RhZnSb (Pnma) by r²SCAN => average volume per atom 18.7 Å³ per atom
BaNb2O3(PO4)2 (R32) by r²SCAN => average volume per atom 13.8 Å³ per atom
SrPbSnF6 (P4/nmm) by r²SCAN+rVV10 => average volume per atom 15.8 Å³ per atom
RbNaMoO4 (I-4) by r²SCAN => average volume per atom 20.0 Å³ per atom
CdGa2S4 (cadmium thiogallate) (P-42m) by HSE06+D3 => average volume per atom 21.9 Å³ per atom [experiment: CdGa2S4 (I-4): volume 22.37 Å³/atom (diffraction)]
AcPdP (P-6m2) by r²SCAN => average volume per atom 22.9 Å³ per atom
Ra2ScGaO5 (P-6m2) by r²SCAN => average volume per atom 17.4 Å³ per atom
Rb2TiF6 (rubidium hexafluorotitanate) (P-3m1) by r²SCAN+rVV10 => average volume per atom 15.5 Å³ per atom
TiW2B4 (Immm) by r²SCAN => average volume per atom 9.5 Å³ per atom
BaGa2SiTe6 (I222) by r²SCAN+rVV10 => average volume per atom 35.1 Å³ per atom
hexagonal Ni2In (P63/mmc) by r²SCAN => average volume per atom 13.6 Å³ per atom [experiment: volume 13.56 Å³/atom (diffraction)]
LuFe4Ge2 (Pnnm) by r²SCAN => average volume per atom 14.6 Å³ per atom
UOsB4 (Cmmm) by r²SCAN => average volume per atom 10.3 Å³ per atom
Sr2MgO2Cl2 (I4/mmm) by r²SCAN => average volume per atom 18.0 Å³ per atom
BaAg2S2 (P-3m1) by r²SCAN => average volume per atom 24.1 Å³ per atom [experiment: volume 23.97 Å³/atom (diffraction)]
Zr2Ga6H (I4/mmm) by r²SCAN => average volume per atom 15.7 Å³ per atom